{"formula": "orthorhombic Nb₂NiSi₂", "sg": "Immm, orthorhombic", "xc": "TM", "remark": "doubtful: it includes the strain energy of another functional's geometry", "energy of formation [eV/atom]": -0.87}
{"formula": "2H-ScCuO₂", "sg": "P6₃/mmc, hexagonal", "case": "substitutional Re on the Sc site (ReSc), x_Re = 25%", "xc": "LDA+U", "net spin moment of the cell [μB]": 0.026, "largest spin moment on one atom [μB]": 0.021}
{"formula": "tetragonal Ba₅CaMg₄(101)", "sg": "P4/mmm, tetragonal", "case": "8.4 Å thin film", "xc": "r2SCAN+SOC", "work function [eV]": 2.55}
{"formula": "Sr", "sg": "Im-3m", "case": "neutral O interstitial, 32-atom cell", "xc": "r²SCAN", "density of states within about 0.4 eV of the Fermi level [states/eV per atom]": 1.366}
{"formula": "beta-GaSe", "experiment": "band gap = 2.0 eV", "xc": "rev-vdW-DF2", "calculated widest gap near the Fermi level [eV]": 0.748, "calculated gap between filled and empty levels [eV]": 0.748}
{"formula": "hexagonal ZrMn₆Sn₆", "sg": "P6/mmm, hexagonal", "case": "substitutional In on the Sn site (InSn) (site 2 of 3), substituted fraction x = 1/18", "xc": "r²SCAN", "remark": "doubtful", "substitution energy [eV]": -0.11}
{"formula": "orthorhombic K₂PdS₂", "sg": "Immm, orthorhombic", "xc": "PBEsol", "volume [Å³/atom]": 23.6}
{"formula": "rhombohedral Ir₃Te₂", "sg": "R32, rhombohedral", "xc": "PET-OMAD-S (machine-learned potential)", "volume [Å³/atom]": 19.9}